Formula, Symmetry, System, Theory, Result, experiment
ordered PbS₀.₅Se₀.₅, "Fd-3m, #227", -, MS2, hole mass (harmonic mean over directions) 0.112 m_e, -
GeMoO₅, "Pmn2₁, #31", uniaxial strain ∥ [010]: +3%, PBEsol, longest distance from Ge to its first shell of neighbours 2.157 Å; mean transverse strain -0.464 %, -
wurtzite AlN, P63mc, at 10 GPa, LAK, calculated band gap 5.76 eV, "AlN (adamantine, P63mc) at ambient pressure: band gap 6.2 eV (300 K)"
montroydite (mercury oxide), -, -, PBE+D3(BJ), lattice constant a 6.715 Å; lattice constant c 3.620 Å; density 10.62 g/cm³, "a = 6.612, b = 5.52, c = 3.521 Å (on the paper's own axes), density 11.1 g/cm³ (montroydite)"